We ran r2SCAN+rVV10 on Ag2CdSiTe2S2 [C2] and found that its volume is 26 Å³ per atom. We ran r2SCAN on PdSnF6 [R-3] and found that its magnetic moment is 0.0 μB per atom. When the nickel sulphate (011) surface [Cmcm] is calculated with r2SCAN+U+rVV10, the semilocal electron affinity is 4.52 eV and the semilocal ionisation energy is 8.30 eV. We ran r2SCAN on LaNi2Rh3 [P6/mmm] and found that its formation energy is -0.4 eV per atom. When the (010) surface of GaAlN2 [Pna21] is calculated with r2SCAN+rVV10, the surface energy is 2.5 J/m². We ran r2SCAN on perovskite holmium scandium oxide and found that its density is 7.08 g/cm³ and its energy above competing phases is 21 meV/atom. When the Ti4Ta2Nb5 (102) surface [P-1] is calculated with r2SCAN, the work function is 4.4 eV. We ran r2SCAN on the (212) surface of YZrRu2 [P4/mmm] and found that its work function is 3.4 eV. We ran r2SCAN+rVV10 on the yttrium oxyselenide (01-11) surface [P-3m1] and found that its semilocal electron affinity is 2.60 eV and its semilocal ionisation energy is 5.14 eV. We ran r2SCAN on Ti3O [P-31c] and found that its density is 4.91 g/cm³, its energy above competing phases is 6 meV/atom, its cohesive energy is 5.75 eV/atom and its states at Fermi level is 0.53 per eV per atom. We ran r2SCAN on the CsCl-type TiTc (221) surface and found that its surface energy is 2.9 J/m². We ran r2SCAN on SrCaNi2Zn2 [Pmc21] and found that its shear modulus is 22 GPa and its Young's modulus is 59 GPa. When Ta7S12 [C2/m] is calculated with r2SCAN+rVV10, the volume is 19 Å³ per atom. We ran r2SCAN+rVV10 on the Sc6Rh7Al16 (210) surface [Fm-3m] and found that its surface energy is 2.0 J/m². When Nb4FeP [I422] is calculated with r2SCAN, the theoretical band gap is 0.0 eV. When the tin(II) selenide (100) surface [Pnma] is calculated with r2SCAN+rVV10, the semilocal electron affinity is 3.71 eV and the semilocal ionisation energy is 4.33 eV. When it is measured, the electron affinity is 4.03 eV (orthorhombic (GeS-type, Pnma), (100) face, photoemission plus optical absorption) and the ionisation energy is 4.92 eV (orthorhombic (GeS-type, Pnma), (100) face, XPS secondary cut-off). We ran r2SCAN on HgIn4Sb4Te [R3m] (elements: metals) and found that its energy of the cheapest swap of two unlike atoms is 0.07 eV. When Ti6Ge5 [Ibam] is calculated with r2SCAN, the magnetic moment is 0.0 μB per atom. We ran the Bethe-Salpeter equation (on r2SCAN's bands) on AlSnO3 [P-31m] (gap: HSE06) and found that its binding energy of the lowest singlet exciton by the Bethe-Salpeter equation is 0.335 eV, its height of the first bright exciton above the lowest singlet is 0.000 meV, its separation of the lowest singlet from the first that isn't dark is 0.000 meV, its total oscillator strength of the first bright exciton is 1.09 per nm³ and its best-polarised oscillator strength of the first bright exciton is 3.3 per nm³. When Er2HfS5 [Pnma] is calculated with HSE06, the density is 7.08 g/cm³ and the energy above competing phases is 31 meV/atom. We ran r2SCAN on ScMg11Zn [C2/m] and found that its formation energy is 0.0 eV per atom. When Nb3Zn3N [Fd-3m] is calculated with HSE06, the theoretical band gap is 0.0 eV. When the Cu2Ga2TeSe3 (210) surface [C2] is calculated with r2SCAN+rVV10, the surface energy is 0.6 J/m². When Ge2Te3 [C2/c] is calculated with r2SCAN+rVV10, the volume is 35 Å³ per atom.